Computed values

According to r2SCAN, Fe₃La₂B₅ (C2, No. 5) has a maximum integrated spin magnetization within an atomic sphere of 1.79 μB.
At the r2SCAN+U level, Pu2SeF4 (R-3m) shows a maximum integrated spin magnetization within an atomic sphere of 4.47 μB.
At the r2SCAN level, SrRuO3 (Cm) shows a maximum integrated spin magnetization within an atomic sphere of 0.91 μB. As measured, SrRuO3 (Pnma) has an ordered moment of 1.4 μB (for Ru, neutron powder diffraction).
According to r2SCAN+U, U₂SrBa₃O₉ (C2, No. 5) has a maximum integrated spin magnetization within an atomic sphere of 0.88 μB, a mean spin-splitting energy over the uppermost 1 eV of the occupied bands of 0.002 eV, an average spin splitting in the lowest 1 eV of unoccupied states of 0.011 eV and an energy of the most stable non-altermagnetic spin configuration with respect to the most stable altermagnetic one of 0.0 meV per magnetic atom.
At the r2SCAN+U level, tetragonal BiCoO3 (P4mm) shows a maximum integrated spin magnetization within an atomic sphere of 2.72 μB. As measured, it has an ordered moment of 2.93 μB (tetragonal, for Co, 300 K).
At the r2SCAN level, TiTe (Pnma) shows a maximum integrated spin magnetization within an atomic sphere of 1.07 μB and an energy of the most stable non-altermagnetic spin configuration with respect to the most stable altermagnetic one of -78 meV per magnetic atom.
At the r2SCAN level, K3NpO4(O2)2 (P21/c) shows a maximum integrated spin magnetization within an atomic sphere of 0.33 μB and an energy of the most stable non-altermagnetic spin configuration with respect to the most stable altermagnetic one of -0.3 meV per magnetic atom.
At the r2SCAN level, AgPd₄V (Pmmm, No. 47) shows a maximum integrated spin magnetization within an atomic sphere of 1.55 μB.